Simulation summary

formula & space group & system & experiment & functional & remark & result \\
\hline
tetragonal PdNi$_2$Zn & P4/mmm, No. 123 & - & - & HSE06 hybrid DFT & - & frequency of the lowest Γ-point optical mode (negative values denote imaginary frequencies) 132.6 cm-1 \\
cubic TiCr$_2$ & Fd$\bar{3}$m, No. 227 & under biaxial strain of +1.5% in the (001) plane & - & MACE-MPA-0 (machine-learned potential) & - & frequency of the lowest Γ-point optical mode (negative values denote imaginary frequencies) 172.6 cm-1 \\
rhombohedral BaNiBr$_6$ & R$\bar{3}$m, No. 166 & - & - & HSE06 hybrid DFT & - & V/N 31.4 Å3/atom \\
orthorhombic CuSe & Pmmn, No. 59 & in the CuTe lattice & - & DFT-LDA & - & mean density of states in a window of roughly ±0.2 eV centred on E$_F$ 0.681 states/eV per atom \\
orthorhombic Sc$_2$InN$_3$ & Immm, No. 71 & under biaxial strain of +0.8% in the (010) plane & - & r2SCAN meta-GGA & - & V/N 12.0 Å3/atom \\
tetragonal Ba$_2$CdTe$_2$F$_2$ & P$\bar{4}$m2, No. 115 & - & - & DFT (PBEsol) & - & hole effective mass m$_h$* harmonically averaged over directions 0.598 m_0; polycrystalline shear modulus in the Voigt-Reuss-Hill approximation 20.62 GPa; E$_{VRH}$ 53.29 GPa; C$_{11}$ 81.88 GPa; C$_{12}$ 23.38 GPa \\
NiCu2In & P4/mmm & - & - & PET-OMAD-S (machine-learned potential) & without LO-TO splitting & highest phonon wavenumber at q = 0 (without LO–TO splitting) 230 cm-1 \\
rhombohedral Sc$_2$CF$_2$ & R$\bar{3}$m, No. 166 & +2.25% biaxial (0001) strain at constant perpendicular cell length & - & mBJ & - & calculated smallest direct gap 2.624 eV \\
monoclinic AgBiO$_3$ & C2/m, No. 12 & - & AgBiO3 (R-3): volume 14.81 Å³/atom (diffraction) & DFT (PBEsol) & - & V/N 15.1 Å3/atom \\
Ga2SeSTe & Cc & - & - & DFT-LDA & - & hole effective mass m$_h$* harmonically averaged over directions 0.397 m_0; E$_{mix}$ (ref. Ga$_2$Se$_2$Te and Ga$_2$S$_2$Te, both I41md) 0.045 meV per atom \\
orthorhombic Hg$_2$GeO$_4$ & Fddd, No. 70 & - & - & DFT (PBEsol) & - & calculated smallest direct gap 1.181 eV \\
tetragonal Ag$_2$HgSnS$_4$ & I$\bar{4}$2m, No. 121 & - & - & DFT (PBEsol) & - & C$_{44}$ 22.17 GPa; ν$_H$ 0.386; polycrystalline longitudinal sound velocity 3.783 km/s; polycrystalline shear wave velocity 1.633 km/s; θ$_D$ from the mean sound velocity 190.6 K \\
tetragonal Au$_2$AgSn & P4/mmm, No. 123 & - & - & SCAN & - & mean density of states in a window of roughly ±0.2 eV centred on E$_F$ 0.271 states/eV per atom; average band velocity magnitude at E$_F$ 10.38 10⁵ m/s \\
orthorhombic PtGe$_2$ & Pnnm, No. 58 & - & - & optPBE-vdW & - & ΔE$_f$ -0.30 eV/atom \\
tetragonal VTa$_2$Mo & P4/mmm, No. 123 & - & - & DFT (PBEsol) & - & resistivity ρ at 300 K 13.1 μΩ cm \\
PdSb2 & Pnnm & - & - & r2SCAN meta-GGA & - & mean density of states in a window of roughly ±0.2 eV centred on E$_F$ 0.399 states/eV per atom; unscreened plasma energy averaged over polarisation directions 4.362 eV; direction-averaged ρλ 17.99 10⁻¹⁶ Ω m² \\
tetragonal ordered PbS$_{0.75}$Se$_{0.25}$ & P4/mmm, No. 123 & - & - & r2SCANh & - & calculated energy gap 0.94 eV \\
tetragonal HfAlC$_2$ & P4/mmm, No. 123 & - & - & HSE06 hybrid DFT & - & C$_{13}$ 105.4 GPa; C$_{33}$ 335.5 GPa; C$_{44}$ 73.66 GPa; ν$_H$ 0.283; polycrystalline longitudinal sound velocity 6.357 km/s; polycrystalline shear wave velocity 3.499 km/s \\
tetragonal EuAgTeF & P4/nmm, No. 129 & in the EuAgSeF lattice & - & LDA+U & - & calculated energy gap 1.30 eV \\
monoclinic AuBrCl & P2$_1$/m, No. 11 & - & - & r2SCAN+D3(BJ) & - & V/N 27.0 Å3/atom \\
L10 CoPt & P4/mmm & +2% uniaxial strain along [001], other dimensions held & unstrained CoPt (phase not stated): band gap 0 eV (metallic, no gap) & LDA+SOC & - & calculated energy gap 0.00 eV \\
cubic HfV$_3$ & Fm$\bar{3}$m, No. 225 & - & - & HSE06 hybrid DFT & - & ΔE$_f$ 0.25 eV/atom \\
tetragonal PbCdSn$_2$Sb$_4$ & I$\bar{4}$, No. 82 & - & - & r2SCAN meta-GGA & - & cell parameter a 6.817 angstrom; unit-cell parameter c 13.08 angstrom; mass density 5.703 g/cm³; nearest-neighbor distance averaged over all atoms 2.879 angstrom; shortest Cd–X distance (X in the first shell) 2.874 angstrom; largest Cd–ligand distance in the first coordination shell 2.874 angstrom \\
Mg3HgIr2Cu6 & R3m & - & - & PET-MAD-S 1.6 (machine-learned potential) & - & V/N 14.6 Å3/atom \\